DFT results

8H-SiC in P63mc, +0.8% uniaxial strain along [1-100] by DFT-PBE => unit-cell parameter a 3.113 Å, c 20.23 Å, crystallographic density Dx 3.153 g/cm³, average nearest-neighbour interatomic distance 1.898 Å, minimum first-shell coordination distance d_min of C 1.897 Å, maximum distance from C to its first-shell neighbors 1.905 Å [lab value: unstrained SiC (8H, P63mc): a = 3.078, c = 20.108 Å; unstrained SiC (carborundum): density 3.17 g/cm³]
rock-salt strontium oxide in Fm3̄m, cubic, 6 GPa by DFT-r2SCAN => unit-cell parameter a 5.073 Å, crystallographic density Dx 5.271 g/cm³, average nearest-neighbour interatomic distance 2.537 Å, minimum first-shell coordination distance d_min of O 2.537 Å, maximum distance from O to its first-shell neighbors 2.537 Å, relative change in volume ΔV/V0 -5.481 % [lab value: SrO (NaCl type (B1), Fm-3m) at ambient pressure: a = 5.13 Å; SrO (rock-salt, Fm-3m) at ambient pressure: density 5.1 g/cm³]
Nb4As3P in C2 by DFT-r2SCAN => unit-cell parameter a 4.848 Å, unit cell dimension b 11.67 Å, c 4.850 Å, crystallographic density Dx 7.594 g/cm³, average nearest-neighbour interatomic distance 2.585 Å, lattice parameter β (conventional cell) 90.24 °
WS2 in P63/mmc, -2% biaxial strain in the (0001) plane by PBE+D3(BJ) => unit-cell parameter a 3.091 Å, c 12.21 Å, crystallographic density Dx 8.152 g/cm³, average nearest-neighbour interatomic distance 2.395 Å, minimum first-shell coordination distance d_min of W 2.395 Å, maximum distance from W to its first-shell neighbors 2.395 Å [lab value: unstrained WS2 (2H, P63/mmc): a = 3.154 Å; unstrained WS2 (hexagonal, P63/mmc): density 7.6 g/cm³ (298 K)]
Al3 Y2 Zr3 in Amm2, orthorhombic, (010) biaxial strain, ε = +1% by DFT-PBE => unit-cell parameter a 5.057 Å, unit cell dimension b 6.427 Å, c 11.18 Å, crystallographic density Dx 4.866 g/cm³, average nearest-neighbour interatomic distance 2.982 Å, minimum first-shell coordination distance d_min of Al 2.890 Å
Cu2ZnO4 in I41/amd by DFT-PBEsol => unit-cell parameter a 5.400 Å, crystallographic density Dx 5.575 g/cm³, average nearest-neighbour interatomic distance 1.848 Å
Al1 Au1 I4 in C2/m, monoclinic, 3 GPa by PBE+D3(BJ) => unit-cell parameter a 13.10 Å, unit cell dimension b 3.937 Å, c 7.146 Å, crystallographic density Dx 6.854 g/cm³, average nearest-neighbour interatomic distance 2.661 Å, ⟨d⟩ from the Al site to its 6 NNs 2.756 Å
FeCoGa2 in P4/mmm, -2.4% uniaxial strain along [110] by DFT-PBEsol => unit-cell parameter a 2.812 Å, c 5.770 Å, crystallographic density Dx 9.258 g/cm³, average nearest-neighbour interatomic distance 2.435 Å, minimum first-shell coordination distance d_min of Fe 2.434 Å, maximum distance from Fe to its first-shell neighbors 2.474 Å
Co1 Mn1 Si1 in Pnma, orthorhombic by DFT-PBEsol => unit-cell parameter a 5.612 Å, unit cell dimension b 3.600 Å, c 6.781 Å, crystallographic density Dx 6.882 g/cm³, average nearest-neighbour interatomic distance 2.309 Å [lab value: a = 5.869, b = 3.687, c = 6.854 Å (orthorhombic Pnma, 300 K, neutron powder diffraction, on the paper's own axes)]
Fe1 Mn1 Ni1 Pd1 in Pmmm, orthorhombic, -1% uniaxial strain parallel to [010] by DFT-PBE => unit-cell parameter a 3.657 Å, unit cell dimension b 3.750 Å, c 3.822 Å, crystallographic density Dx 8.742 g/cm³, average nearest-neighbour interatomic distance 2.619 Å, minimum first-shell coordination distance d_min of Mn 2.619 Å
ordered Ba₀.₅Ca₀.₅Se in R3̄m, rhombohedral, 6 GPa by DFT-PBE => unit-cell parameter a 4.291 Å, c 21.20 Å, crystallographic density Dx 4.941 g/cm³, average nearest-neighbour interatomic distance 2.989 Å, ⟨d⟩ from the Ca site to its 6 NNs 2.930 Å
C2 Mo1 Si1 in P3m1, trigonal, (0001) biaxial strain, ε = +1.6% by DFT-PBE => unit-cell parameter a 3.168 Å, c 5.526 Å, crystallographic density Dx 5.118 g/cm³, average nearest-neighbour interatomic distance 1.953 Å, minimum first-shell coordination distance d_min of C 1.914 Å, maximum distance from C to its first-shell neighbors 2.115 Å
MoRu in P-6m2, at 2.5 GPa by DFT-r2SCAN => unit-cell parameter a 2.745 Å, c 4.415 Å, crystallographic density Dx 11.36 g/cm³, average nearest-neighbour interatomic distance 2.717 Å, minimum first-shell coordination distance d_min of Ru 2.717 Å, maximum distance from Ru to its first-shell neighbors 2.745 Å
Hf1 O6 Sr2 Ti1 in Pmm2, orthorhombic, (001) biaxial strain, ε = -1.5% by DFT-r2SCAN => unit-cell parameter a 3.966 Å, unit cell dimension b 7.851 Å, c 4.111 Å, crystallographic density Dx 6.456 g/cm³, average nearest-neighbour interatomic distance 2.084 Å, minimum first-shell coordination distance d_min of Sr 2.689 Å
CaCu5-type LaCo₅, -1% uniaxial strain parallel to [11̄00] by DFT-PBEsol => unit-cell parameter a 4.897 Å, c 3.933 Å, crystallographic density Dx 8.746 g/cm³, average nearest-neighbour interatomic distance 2.487 Å, minimum first-shell coordination distance d_min of Co 2.404 Å, maximum distance from Co to its first-shell neighbors 2.477 Å [lab value: unstrained LaCo5 (P6/mmm): a = 5.108, c = 3.95 Å (degassed, hydrogen removed), density 8.03 g/cm³ (approximate)]
rutile tin dioxide in P4₂/mnm, tetragonal, (001) biaxial strain, ε = -1.6% by DFT-r2SCAN => unit-cell parameter a 4.684 Å, c 3.239 Å, crystallographic density Dx 7.045 g/cm³, average nearest-neighbour interatomic distance 2.028 Å, minimum first-shell coordination distance d_min of Sn 2.028 Å, maximum distance from Sn to its first-shell neighbors 2.067 Å [lab value: unstrained SnO2 (rutile, P42/mnm): a = 4.74, c = 3.19 Å; unstrained SnO2 (tetragonal, P42/mnm): density 7 g/cm³]